Computed values

crystal  symmetry  case  theory  remark  result  observed
Mg2Cd2SSe3  #156  -  PET-OMat-S+D3(BJ) (machine-learned potential)  -  V/N 26.4 A^3/atom  -
Sc2In2GaN5  #166  -  DFT-HSE06  -  calculated band gap 2.81 eV  -
LaIn4AgS8  #160  -  LAK  -  calculated direct band gap 0.720 eV  -
ZrAuGa2  #123  -  optB88-vdW  -  electronic density of states near the Fermi level (within about 0.2 eV) 0.378 states/eV per atom; average electron speed at the Fermi level 6.139 10⁵ m/s  -
CoAl7  Fm-3m  on the lattice of CoPd7  DFT-r2SCAN  -  min. optical phonon freq. at Γ (imag. as negative) 101.6 1/cm  -
CaMg5Se6  C2/m  -0.5% biaxial strain in the (100) plane  DFT-HSE06  -  calculated direct band gap 3.412 eV  -
Cu2ZnSnSe4  I-42m  +1% biaxial strain in the (110) plane  DFT-r2SCAN  without LO-TO splitting  ω_max(Γ) 225 1/cm  unstrained Cu2ZnSnSe4 (I-4): highest zone-centre phonon = 236 cm⁻¹ (powder, Raman)
CuIn  #194  -  DFT-HSE06  without LO-TO splitting  ω_max(Γ) 225 1/cm  -
YMn2O6  P-31m  -  optB88-vdW  -  formation energy per atom -2.44 eV atom⁻¹  -
TiTaNb2C2  P3m1  -  DFT-PBEsol  -  electronic density of states near the Fermi level (within about 0.2 eV) 0.720 states/eV per atom; direction-averaged ωp 3.124 eV; Drude ħω_p (c-axis component) 2.951 eV; (ρλ)_avg over directions 14.01 10⁻¹⁶ Ω m²; in-plane ρ0 × λ (⊥ c) 13.69 10⁻¹⁶ Ω m²; ρ0 × λ (∥ c) 14.70 10⁻¹⁶ Ω m²  -
Ge3C  P3m1  -  GFN1-xTB (tight binding)  -  bulk modulus 95 GPa  -
WGe2  I4/mmm  +0.5% uniaxial strain along [110]  optB88-vdW  -  min. optical phonon freq. at Γ (imag. as negative) 147.9 1/cm  -
C3IN  #11  -  DD-r2SCANH  -  calculated direct band gap 5.641 eV  -
Pb3C2Ge  #44  -  DFT-PBEsol  -  min. optical phonon freq. at Γ (imag. as negative) 44.15 1/cm  -
CsLiSe  P-6m2  -  DFT-PBEsol  -  static k value 8.7  -
NbW3  #71  8 GPa  DFT-r2SCAN  without LO-TO splitting  ω_max(Γ) 276 1/cm  -
RbBe2F5  #5  +1.5% [010]/[100] shear strain  DFT-PBEsol  without LO-TO splitting  ω_max(Γ) 951 1/cm  -
CdIn2GeN4  I-42m  -  DFT-r2SCAN  -  effective mass of electrons 0.06 m0  -
Co4Mn3NiB4  Amm2  -  DFT-PBEsol  -  electronic density of states near the Fermi level (within about 0.4 eV) 0.860 states/eV per atom; degree of spin polarisation around EF -16.31 %; max. Γ phonon freq. (computed cell) 582.0 1/cm; max. atomic spin moment ms 1.765 Bohr magnetons; CoNiB–CoMnB mixing energy (Fmmm endmembers as reference) 14.64 meV/atom  -
NaCl-type SrO  -  -  WC  -  calculated band gap 3.19 eV  band gap = 5.8 eV
SnTe  #166  +1.5% (0001) biaxial strain  optPBE-vdW  without LO-TO splitting  ω_max(Γ) 155 1/cm  -
LaLuY2O6  Pm  -  DFT-HSE06  -  calculated band gap 5.43 eV  -
AgAuS2  #12  under uniaxial strain of -1% in the [100] direction  PBEsol+D3  -  calculated band gap 0.00 eV  -
CdHg3SSe2Te  #8  -  DFT-PBEsol  -  VRH shear modulus G 14.66 GPa; isotropic Young's modulus in the Voigt–Reuss–Hill (VRH) scheme 40.11 GPa; max. Γ phonon freq. (computed cell) 256.4 1/cm; Cd4SSe2Te–Hg4SSe2Te mixing energy (I-42m endmembers as reference) 2.875 meV/atom; ν_VRH 0.368; longitudinal acoustic velocity (polycrystalline average) 3.086 km s⁻¹  -